Mg$_2$CdHgSe$_4$ [I$\bar{4}$2m]
functional: MS-PBEl
volume: 28.2 Å³/atom

Ga$_3$BP$_4$ [R3m], at 10 GPa
functional: PBEsol
volume: 16.4 Å³/atom

MgCdZnS$_3$ [R3m], -2% uniaxial strain along [11-20]
functional: r²SCAN
energy relative to the unstrained cell: 1.795 meV/atom
uniaxial stress, positive in tension: -1.290 GPa

HfTi$_2$InB [P4/mmm]
functional: BEEF-vdW
elastic constant C33: 303.8 GPa
elastic constant C44: 69.81 GPa
Poisson's ratio (Hill average): 0.208
longitudinal speed of sound in a polycrystal: 5.666 km/s
transverse speed of sound in a polycrystal: 3.442 km/s
elastic Debye temperature: 436.7 K

Sc$_4$TiNbIn$_6$ [I4/mmm]
functional: PBEsol+SOC
remark: doubtful
net moment: 0.00 μB/atom

monoclinic Ga2S3 [Cc], +2.4% biaxial strain in the (001) plane
functional: PBEsol
remark: without LO-TO splitting
top optical phonon: 389 cm-1
experimental value: unstrained Ga2S3 (Cc): highest zone-centre phonon 407 cm⁻¹ (powder, Raman scattering)

PbGaAlO$_4$ [P4/nbm]
functional: PBEsol
energy of formation: -1.88 eV/atom

Hf$_2$MoSi$_6$ [C222]
functional: PBEsol+DMFT
theoretical band gap: 0.00 eV

Ti$_3$Al$_2$ [R$\bar{3}$m]
functional: PBEsol
net moment: 0.16 μB/atom

Al$_2$AsSb [P$\bar{4}$m2]
functional: HSE06
elastic constant C13: 46.92 GPa
elastic constant C33: 100.4 GPa
elastic constant C44: 47.68 GPa
Poisson's ratio (Hill average): 0.255
Vickers hardness (empirical estimate): 5.722 GPa
longitudinal speed of sound in a polycrystal: 5.362 km/s

K2NiF4-type Ca$_2$SiO$_4$ [I4/mmm]
functional: rev-vdW-DF2
remark: without LO-TO splitting
top optical phonon: 745 cm-1

InAlPAs [P3m1]
functional: r²SCAN
remark: without LO-TO splitting
top optical phonon: 431 cm-1

Cu$_2$InN [R$\bar{3}$m]
functional: PBEsol
remark: without LO-TO splitting
top optical phonon: 339 cm-1

Sr2ScAg3 [P4/mmm]
functional: PET-OMat-S (machine-learned potential)
lowest optical phonon at the zone centre (negative if imaginary): 45.96 cm⁻¹

Y$_4$Si$_3$GeO$_{14}$ [Pm]
functional: r²SCAN
theoretical smallest direct gap: 5.412 eV

Zr2WMo [P4mm]
functional: HSE06
remark: doubtful
mean Fermi velocity: 4.118 10⁵ m/s

In5AsSb4 [R3m], on the lattice of Ga5AsSb4
functional: SG4
density of states within about 0.2 eV of the Fermi level: 0.031 states/eV per atom

RaCu$_2$Cl$_6$ [Immm], on the lattice of RaAg2Cl6
functional: PBEsol
density of states within about 0.2 eV of the Fermi level: 0.553 states/eV per atom

PtPd$_2$ [P$\bar{3}$m1], +2% biaxial strain in the (0001) plane
functional: r²SCAN
lattice constant a: 2.817 Å
lattice constant c: 6.677 Å
density: 14.77 g/cm³
mean distance to the nearest neighbour: 2.748 Å
shortest distance from Pd to its first shell of neighbours: 2.739 Å
longest distance from Pd to its first shell of neighbours: 2.817 Å

CaIrSn [P4/nmm], +1.5% biaxial strain in the (001) plane
functional: r²SCAN
remark: without LO-TO splitting
top optical phonon: 208 cm-1

MgTiCu4In2 [P4/mmm]
functional: PBEsol
volume: 15.0 Å³/atom

YTeBr [P4/nmm]
functional: PET-OMat-S+D3(BJ) (machine-learned potential)
shear modulus (Hill average): 26.14 GPa
Young's modulus (Hill average): 68.62 GPa
elastic constant C11: 81.35 GPa
elastic constant C12: 59.52 GPa
elastic constant C13: 36.41 GPa
elastic constant C33: 122.4 GPa

MgHg$_2$Cd$_2$S$_5$ [Imm2]
functional: r2SCAN+SOC
volume: 24.9 Å³/atom

In$_3$GaAs$_4$ [Amm2]
functional: mBEEF
remark: doubtful: it includes the strain energy of another functional's geometry
energy of formation: -0.34 eV/atom